Computed values

formula  space group  theory  average volume per atom [Å^3/atom]  experiment
RuB2  Pmmn  PET-MAD-S 1.6 (machine-learned potential)  9  volume 8.97 Å³/atom (diffraction)